crystal  symmetry  system  theory  result  lab value
CdMg$_{3}$Te$_{4}$  Pmm2  -  mBJ  m$_{e}$* 0.23 m0  -
Mg2PSb3  Cmc21  -  PBE0  average volume per atom 31 Å³/atom  -
Cd$_{2}$Zn$_{2}$S$_{3}$Se  P3m1  lattice parameters set to Mg$_{2}$Zn$_{2}$S$_{3}$Se values  GLLB-SC  calculated band-gap energy 2.6 eV  -
FeCo3B4  Pm  -2.25% uniaxial strain along [010], other dimensions held  PBEsol+DMFT  largest long-lived d-shell local moment in the paramagnetic state 0.554 μ_B; instantaneous d-shell moment (maximum over sites) 1.758 μ_B; mass enhancement m*/m 1.606  -
C$_{6}$H$_{11}$NO$_{5}$  P1  -  HSE06+D3  maximum distance from N to its first-shell neighbors 1.051 Å  -
BaLiBi  P63/mmc  -  r²SCAN  average volume per atom 34 Å³/atom  -
YPd2Al3  P6/mmm  -  GGA-PBEsol  wavenumber of the lowest-lying optical phonon at the Brillouin zone centre (negative if imaginary) 112.3 cm-1  -
V3ZrS8  R-3m  on the lattice of Hf3ZrS8  rev-vdW-DF2  calculated band-gap energy 0.0 eV  -
Sr$_{5}$CaMg$_{4}$  P4/mmm  -  vdW-DF-cx  near-Fermi-level density of states (DOS, window half-width ≈ 0.2 eV) 0.946 states/eV per atom  -
Y$_{3}$GaO$_{6}$  Cmc2$_{1}$  at 10 gigapascals  mBJ  calculated band-gap energy 6.0 eV  Y3GaO6 (Cmc21) at ambient pressure: band gap = 5.49 eV (powder, UV-visible absorption)
Ca$_{2}$Sc$_{3}$Se$_{6}$  C2/m  -  LDA  near-Fermi-level density of states (DOS, window half-width ≈ 0.4 eV) 0.361 states/eV per atom  -
Hf$_{3}$Te$_{2}$  I4/mmm  uniaxial [100] strain of +1.5%  r2SCAN+D3(BJ)  average volume per atom 25 Å³/atom  -
Fe$_{2}$Pd$_{3}$Pt$_{2}$Ni  Amm2  uniaxial [010] strain of -4.5%  r²SCAN  near-Fermi-level density of states (DOS, window half-width ≈ 0.2 eV) 0.804 states/eV per atom; spin polarisation in the vicinity of the Fermi level -49.67 %; largest local magnetic moment (spin contribution) 3.206 μ_B; uniaxial normal stress (compression negative) -15.00 GPa  -
LiPtPd2  P4/mmm  on the lattice of MgPtPd2  r²SCAN  near-Fermi-level density of states (DOS, window half-width ≈ 0.2 eV) 0.856 states/eV per atom; mean Fermi velocity ⟨v$_{F}$⟩ 3.547 10⁵ m/s; Hill shear modulus 44.35 GPa; Young's modulus (Voigt–Reuss–Hill average) 117.0 GPa; C$_{11}$ 144.4 GPa; C$_{12}$ 77.60 GPa  -
C$_{12}$H$_{8}$Br$_{2}$CuN$_{4}$  P$\bar{1}$  -  r²SCAN  calculated band-gap energy 1.3 eV  -
TaTi$_{2}$Se$_{4}$Te$_{2}$  P3m1  -  r2SCAN+D3(BJ)  near-Fermi-level density of states (DOS, window half-width ≈ 0.2 eV) 0.690 states/eV per atom  -
Cd$_{3}$Zn$_{2}$Te$_{5}$  Cm  -  GGA-PBEsol  average volume per atom 32 Å³/atom  -
YAu$_{2}$Zn$_{5}$  Immm  -  GGA-PBEsol  near-Fermi-level density of states (DOS, window half-width ≈ 0.2 eV) 0.354 states/eV per atom  -
TlCoCl$_{3}$  P6$_{3}$/mmc  ↑↓↑↓ spin order  PBEsol+SOC  largest local magnetic moment (spin contribution) 2.234 μ_B; maximum on-site orbital magnetic moment (absolute value) 0.301 μ_B; energy referenced to the solution from a parallel initial spin alignment 112.9 meV per Co atom  -
PtAuAg$_{10}$  Cm  uniaxial [010] strain of +0.8%  PET-MAD-S 1.6 (machine-learned potential)  average volume per atom 17 Å³/atom  -
Cd2Hf7O16  R-3  -  SevenNet-0 (machine-learned potential)  formation energy per atom -3.1 eV atom⁻¹  -
SiCl$_{4}$  I$\bar{4}$3m  -  r2SCAN0  calculated smallest direct gap 8.797 eV  -
MnZn  P4/mmm  spins parallel  mBEEF  net magnetic moment μ 1.9 μB per atom  -
GeTiSe$_{3}$  R$\bar{3}$  at 3 gigapascals  r2SCAN+D3(BJ)  near-Fermi-level density of states (DOS, window half-width ≈ 0.2 eV) 0.469 states/eV per atom; spin polarisation in the vicinity of the Fermi level 67.11 %; largest local magnetic moment (spin contribution) 0.328 μ_B  -